First-principles data

Task: estimate the SOGGA result for V₄Cr₂Mn₃ (P3̄m1, trigonal) (remark: doubtful: it includes the strain energy of another functional's geometry).
Answer: E_form -0.19 eV atom⁻¹

Q: What does PET-OMAD-S (machine-learned potential) give for a Mg₄Ga₂N(110) slab (I4₁/amd, tetragonal) (film 6.0 angstroms in thickness)?
A: The surface energy γ is 1.10 J/m².

Task: estimate the r2SCAN result for the point defect Au_W in hP12-WB₂ (P6₃/mmc, hexagonal) (25% Au-doped).
Answer: ⟨d⟩ from the doped site to its 10 NNs 2.616 Å and volumetric strain based on volume per atom 4.695 %

Task: estimate the PET-OMat-S (machine-learned potential) result for Zr₂GaSeS₃ (C2/m, monoclinic).
Answer: transverse wave speed c_T in a polycrystalline solid 2.225 km s⁻¹ and θ_D^el 252.8 K

Q: What does HISS give for the (11-20) surface of Mg2Cd3S4Te (R3m) (6.3 Å film)?
A: The theoretical band gap E_g is 3.02 eV.

Q: What does WC give for the point defect As_O (next to 1 Si) in sillimanite (Al₂SiO₅) (Pnma, orthorhombic) (1 out of 20)?
A: The theoretical maximum gap around the Fermi energy is 2.263 eV and the theoretical highest occupied to lowest unoccupied eigenvalue gap is 0.184 eV.
In the lab, undoped Al2SiO5 (Pnma) shows a band gap of 9.1 eV (single crystal, XPS valence edge plus core-level electron energy loss onset).

Task: estimate the HSE06 result for the (110) surface of Sc4ZrAg (P4/mmm) (9.0 Å film).
Answer: work function Φ 2.93 eV

Q: What does PBEsol give for a (101) film of MgSc4Ag (about 13 Å thick, with Y for the outermost Sc)?
A: The work function Φ is 3.06 eV.

Task: estimate the r2SCAN result for Ge substituting for Co in VCo3 (Pm-3m) (1 in 24).
Answer: a-axis length 3.489 Å, ⟨d⟩ from the doped site to its 12 NNs 2.513 Å and volumetric strain based on volume per atom 1.151 %

Q: What does HSE06 give for the neutral point defect V_Ge in Zr₃Nb₂Ge₃ (P6₃/mcm, hexagonal) (32 atoms per supercell)?
A: The density of states within about 0.4 eV of the Fermi energy is 0.465 states/eV per atom.

Q: What does r2SCAN give for the neutral point defect V_Ta (site 1 of 4) in Ta₁₅Ru (Pm3̄m, cubic) (Ru-rich limit, 32-atom supercell) (remark: doubtful)?
A: The formation energy is 3.64 eV.

Q: What does PBEsol give for the neutral point defect V_Zn in YRuZn₂ (I4/mmm, tetragonal) (32-atom cell, chemical potentials of the pure elements)?
A: The formation energy is 0.87 eV.